Computed values

r²SCAN run on HfTa3C4 (space group Pm-3m) finished: rigidity modulus = 228 GPa, Young's modulus (Y) = 551 GPa
r²SCAN run on Ba2TeBr2 (space group Pnma) finished: rigidity modulus = 10 GPa, Young's modulus (Y) = 25 GPa
r²SCAN run on Y2Si2O7 (space group P21/m) finished: rigidity modulus = 63 GPa, Young's modulus (Y) = 160 GPa; vs observed: Y2Si2O7 (C2/m): shear modulus 65 GPa, Young's modulus 170 GPa
r²SCAN run on Ba3SeO6 (space group R-3) finished: rigidity modulus = 25 GPa, Young's modulus (Y) = 71 GPa